Computed values

## stannite Cu2ZnSiS4 (space group I-42m)
HSE results
theoretical direct gap E$_g$^dir: 2.55 eV
experimental value: Cu2ZnSiS4 (wurtz-stannite, Pmn21): smallest direct gap 3.32 eV (300 K)

## LaTaON2 (space group Fmmm)
HSE results
theoretical direct gap E$_g$^dir: 1.68 eV
experimental value: LaTaON2 (alloy, Imma): band gap 2.0 eV (optical measurement)

## In$_2$AlAsSe$_3$ (space group Cm)
HSE results
theoretical direct gap E$_g$^dir: 1.37 eV

## Ba(BF$_4$)$_2$ (space group C2/m)
HSE results
theoretical direct gap E$_g$^dir: 10.77 eV

## Zn4MnSe4S (space group Imm2)
HSE results
theoretical direct gap E$_g$^dir: 2.69 eV
theoretical band gap in the presence of spin-orbit coupling: 2.63 eV

## Ruddlesden-Popper Ba2ZrO4 (space group I4/mmm)
HSE results
theoretical direct gap E$_g$^dir: 4.81 eV
theoretical band gap in the presence of spin-orbit coupling: 4.62 eV
density: 6.07 g/cc
formation energy with respect to competing phases: -10 meV per atom

## ordered Mg$_{0.8}$Cd$_{0.2}$Se (space group Cmc2$_1$)
HSE results
theoretical direct gap E$_g$^dir: 3.15 eV

## CaV2O6 (space group C2/m)
HSE results
theoretical direct gap E$_g$^dir: 4.24 eV

## B20 RuGe (space group P2$_1$3)
HSE results
theoretical direct gap E$_g$^dir: 0.71 eV
theoretical band gap in the presence of spin-orbit coupling: 0.52 eV
experimental value: band gap 0.15 eV (B20 cubic, ceramic, electrical resistivity)

## Sn2Sb2Te5 (space group P-3m1)
HSE results
theoretical direct gap E$_g$^dir: 0.65 eV
density: 6.18 g/cc
formation energy with respect to competing phases: 4 meV per atom

## KAg3Te2 (space group C2/m)
HSE results
theoretical direct gap E$_g$^dir: 0.99 eV

## SrSn$_3$Te$_4$ (space group P4/mmm)
HSE results
theoretical direct gap E$_g$^dir: 0.53 eV

## AgPN$_2$ (space group I$\bar{4}$2d)
HSE results
theoretical direct gap E$_g$^dir: 4.17 eV
theoretical band gap in the presence of spin-orbit coupling: 3.31 eV
density: 6.30 g/cc
formation energy with respect to competing phases: 144 meV per atom

## Ga$_2$Se$_5$ (space group C2/m)
HSE results
theoretical direct gap E$_g$^dir: 2.13 eV
theoretical band gap in the presence of spin-orbit coupling: 1.73 eV

## Sr$_2$Cu$_2$ZnO$_2$S$_2$ (space group I4/mmm)
HSE results
theoretical direct gap E$_g$^dir: 2.53 eV

## natrotantite (Na$_2$Ta$_4$O$_{11}$)
r2SCANh results
theoretical direct gap E$_g$^dir: 4.99 eV
theoretical band gap in the presence of spin-orbit coupling: 4.73 eV
density: 7.74 g/cc
formation energy with respect to competing phases: -13 meV per atom
experimental value: smallest direct gap 4.5 eV (powder, UV-vis diffuse reflectance), band gap 4.3 eV (powder), density 7.706 g/cm³ (natrotantite, calculated from X-ray cell)